{"formula": "Ag3ClBr2", "sg": "P-3m1", "xc": "r2SCAN", "remark": "doubtful", "hole mass (harmonic mean over directions) [m_e]": 0.612}
{"formula": "SnPtS4", "case": "ultrathin sheet", "xc": "PBE", "lattice constant a [Å]": 3.638, "lattice constant b [Å]": 6.284, "mean distance to the nearest neighbour [Å]": 2.440, "height between the outermost atoms [Å]": 2.811}
{"formula": "ScGa2AlN4", "sg": "Cm", "xc": "PET-MAD-S 1.6 (machine-learned potential)", "formation energy [eV per atom]": -1.17}
{"formula": "HfTa3C4", "sg": "C2/m", "xc": "MS2", "density of states within about 0.2 eV of the Fermi level [states/eV per atom]": 0.281}
{"formula": "TlTi5S8", "sg": "C2/m", "case": "under biaxial strain of -2.4% in the (001) plane", "xc": "GFN1-xTB (tight binding)", "density of states within about 0.4 eV of the Fermi level [states/eV per atom]": 2.093, "energy relative to the unstrained cell [meV/atom]": 5.174, "mean in-plane stress, positive in tension [GPa]": -2.455}
{"formula": "SnSrZr2O6", "sg": "Amm2", "xc": "PBEsol", "remark": "doubtful", "hole mass (harmonic mean over directions) [m_e]": 2.551}
{"formula": "MnFe2Ni3", "sg": "P4/mmm", "xc": "PET-OMat-S (machine-learned potential)", "shear modulus (Hill average) [GPa]": 77.12, "Young's modulus (Hill average) [GPa]": 198.1, "elastic constant C11 [GPa]": 274.1, "elastic constant C12 [GPa]": 19.15, "elastic constant C13 [GPa]": 145.6, "elastic constant C33 [GPa]": 272.8}
{"formula": "Ni2PtCuAl2", "sg": "P-4m2", "case": "at 20 GPa", "xc": "LDA", "density of states within about 0.2 eV of the Fermi level [states/eV per atom]": 0.557}
{"formula": "Sn4S5Se3", "case": "sheet, -0.5% uniaxial strain in its plane, at right angles to a shortest lattice vector", "xc": "LDA", "remark": "doubtful", "electron affinity [eV]": 5.36}
{"formula": "TiHf2NbSi8", "sg": "Pmm2", "xc": "revTPSS", "density of states within about 0.4 eV of the Fermi level [states/eV per atom]": 0.340}
{"formula": "RuNbO4", "sg": "Cmmm", "xc": "PBEsol", "density of states within about 0.2 eV of the Fermi level [states/eV per atom]": 0.686, "spin polarisation near the Fermi level [%]": -14.56, "largest spin moment on one atom [μB]": 0.196}
{"formula": "CoNi2Si6", "sg": "Immm", "case": "+2% [100] uniaxial strain", "xc": "LAK", "volume [Å³ per atom]": 13.0}
{"formula": "YGdO3", "sg": "P3m1", "xc": "PBEsol", "net magnetic moment [μB per atom]": 1.40}
{"formula": "Al5SbAs4", "sg": "R3m", "xc": "PBEsol", "hole mass (harmonic mean over directions) [m_e]": 0.267}
{"formula": "24R-SiC", "xc": "PBE", "lattice constant a [Å]": 3.095, "lattice constant c [Å]": 60.73, "density [g/cm³]": 3.171, "mean distance to the nearest neighbour [Å]": 1.895, "shortest distance from C to its first shell of neighbours [Å]": 1.894, "longest distance from C to its first shell of neighbours [Å]": 1.903, "measured": "a = 3.073, c = 67.86 Å (27R); SiC (6H, 15R and 3C mixture): density = 3.22 g/cm³ (ceramic, hot-pressed, mixed polytypes)"}
{"formula": "cubic perovskite CaSnO3", "xc": "PBEsol", "volume [Å³ per atom]": 12.9, "measured": "volume = 10.97 Å³/atom (diffraction)"}
{"formula": "Lu2S3", "sg": "R-3c", "case": "+2% [11-20] uniaxial strain", "xc": "PBEsol", "calculated band gap [eV]": 2.25, "measured": "unstrained Lu2S3 (R-3c): band gap = 3.44 eV (295 K, optical absorption edge)"}
{"formula": "Ag3As", "sg": "Pm-3m", "xc": "PBEsol", "transverse speed of sound in a polycrystal [km/s]": 1.738, "elastic Debye temperature [K]": 227.1}
{"formula": "TiMoS4", "sg": "P2/m", "case": "under biaxial strain of +3% in the (001) plane", "xc": "PBE+D3(BJ)", "calculated band gap [eV]": 0.00}
{"formula": "cubic SrHfO3", "xc": "HSEsol", "calculated band gap [eV]": 5.21, "measured": "band gap = 6.1 eV (cubic perovskite)"}
{"formula": "MgZnO2", "sg": "Pmc21", "xc": "rigid-ion Morse (force field)", "volume [Å³ per atom]": 11.8}
{"formula": "BaNb4V2O16", "sg": "Amm2", "xc": "PBE+U", "lattice constant a [Å]": 3.829, "lattice constant b [Å]": 10.38, "lattice constant c [Å]": 15.35}
{"formula": "FeOCl", "sg": "P2/c", "case": "-0.5% [100] uniaxial strain", "xc": "rVV10", "lattice constant a [Å]": 3.393, "lattice constant b [Å]": 7.811, "lattice constant c [Å]": 4.952, "density [g/cm³]": 3.669, "mean distance to the nearest neighbour [Å]": 2.066, "shortest distance from Cl to its first shell of neighbours [Å]": 2.368, "measured": "unstrained FeOCl (Pmmn): density = 3.606 g/cm³ (single crystal, X-ray density)"}
{"formula": "hcp Fe", "sg": "P63/mmc", "xc": "PBE", "elastic constant C13 [GPa]": 148.5, "elastic constant C33 [GPa]": 611.4, "elastic constant C44 [GPa]": 170.7}
{"formula": "NiCu2AuSn2", "sg": "I4mm", "xc": "PBEsol", "density [g/cm³]": 10.63, "mean distance to the nearest neighbour [Å]": 2.556, "lattice constant a [Å]": 3.812, "lattice constant c [Å]": 13.33, "mean distance from the Ni site to its 10 nearest neighbours [Å]": 2.677}
{"formula": "IrPt3Ni4Si8", "sg": "Pm", "xc": "LDA", "calculated band gap [eV]": 0.00}
{"formula": "CdI2-type HfSe2", "case": "under biaxial strain of +1% in the (0001) plane", "xc": "GW (G₀W₀@PBE)", "calculated smallest direct gap [eV]": 2.049, "measured": "unstrained HfSe2 (1T, P-3m1): smallest direct gap = 2.02 eV (reflectivity)"}
{"formula": "Pt2Mo-type VNi2", "sg": "Immm", "case": "+4.5% uniaxial strain along [100], other dimensions held", "xc": "PBEsol", "density of states within about 0.2 eV of the Fermi level [states/eV per atom]": 0.939, "mean Fermi velocity [10⁵ m/s]": 3.097, "energy relative to the unstrained cell [meV/atom]": 21.31, "uniaxial stress, positive in tension [GPa]": 12.68}
{"formula": "BaCaF2Cl2", "sg": "P4mm", "case": "-0.8% [001] uniaxial strain", "xc": "HSE06@PBE", "calculated band gap [eV]": 6.53}
{"formula": "HgTiO3", "sg": "R-3c", "xc": "PBE", "mean electron effective mass [electron masses]": 0.43}
{"formula": "PbLaNi2S6", "sg": "Fm-3m", "xc": "PBE", "density of states within about 0.2 eV of the Fermi level [states/eV per atom]": 0.695, "shear modulus (Hill average) [GPa]": 13.12, "Young's modulus (Hill average) [GPa]": 37.49, "elastic constant C11 [GPa]": 110.6, "elastic constant C12 [GPa]": 76.02, "elastic constant C44 [GPa]": 10.90}
{"formula": "W2O3S3", "sg": "Cmm2", "case": "+0.5% [010] uniaxial strain", "xc": "PBE+D3(BJ)", "lattice constant a [Å]": 7.202, "lattice constant b [Å]": 9.128, "lattice constant c [Å]": 5.421, "density [g/cm³]": 4.770, "mean distance to the nearest neighbour [Å]": 1.987, "shortest distance from W to its first shell of neighbours [Å]": 1.710}